Simulation summary

* SnSi5 (tin silicide) (I-4m2), -3% biaxial strain in the (001) plane: r2SCAN a-axis lattice constant 3.851 Å, c 17.32 Å, crystal density 3.349 g/cm³, mean nearest-neighbour (NN) spacing 2.376 Å, shortest Si–neighbor distance in the first coordination shell 2.343 Å, d_max from Si to its first coordination shell 2.527 Å
* Ta2NbCN2 (P3m1): PBE near-Fermi-level density of states (DOS, window half-width ≈ 0.2 eV) 0.399 states/eV per atom
* wurtzite AlN (P63mc), -3% uniaxial strain along [1-100]: PBEsol volume per atom 10.3 Å3/atom [experiment: unstrained AlN (P63mc): volume 10.43 Å³/atom (diffraction)]
* ordered Sc0.5In0.5N (R3m): PBEsol on HSE06 bands + SOC isotropically averaged electron mobility μ_e at 300 K 762.8 cm²/(V s), electron mobility in the ab plane at 300 K 828.7 cm²/(V s), μ_n (∥ c, T = 300 K) 631.1 cm²/(V s), electron mobility along the stress direction at 300 K 828.7 cm²/(V s), electron mobility μ_e at 300 K averaged over directions normal to the stress axis 729.9 cm²/(V s), hole mobility μ_h at 300 K (averaged over directions) 25.92 cm²/(V s)
* WC-type MoP: LDA near-Fermi-level density of states (DOS, window half-width ≈ 0.2 eV) 0.372 states/eV per atom, mean Fermi velocity ⟨v_F⟩ 6.477 10⁵ m/s
* Ag-Cu-Al compound AgCuAl (P3m1): r2SCAN near-Fermi-level density of states (DOS, window half-width ≈ 0.2 eV) 0.293 states/eV per atom, mean Fermi velocity ⟨v_F⟩ 9.396 10⁵ m/s
* Au-Ag-Sn compound Au2AgSn (P-6m2): LDA near-Fermi-level density of states (DOS, window half-width ≈ 0.2 eV) 0.494 states/eV per atom, mean Fermi velocity ⟨v_F⟩ 7.835 10⁵ m/s
* cubic perovskite KTaO3, at 15 GPa: PBEsol (remark: doubtful) hole conductivity effective mass (directional harmonic mean) 1.375 m_0
* YAgSb2 (yttrium silver antimonide) (P4/nmm): PBEsol near-Fermi-level density of states (DOS, window half-width ≈ 0.2 eV) 0.280 states/eV per atom, VRH shear modulus G 38.16 GPa, modulus of elasticity (Hill average) 97.99 GPa, C11 129.5 GPa, C12 65.07 GPa, C13 55.02 GPa
* Mg2H3F (Imma): PBEsol compression modulus 60 GPa
* HfSiC2 (R3m), +1% biaxial strain in the (0001) plane: GLLB-SC calculated smallest valence-to-conduction band gap at the same k-point 2.523 eV
* Na-Li-Bi compound NaLi2Bi (Fm-3m): PBEsol hole conductivity effective mass (directional harmonic mean) 0.109 m_0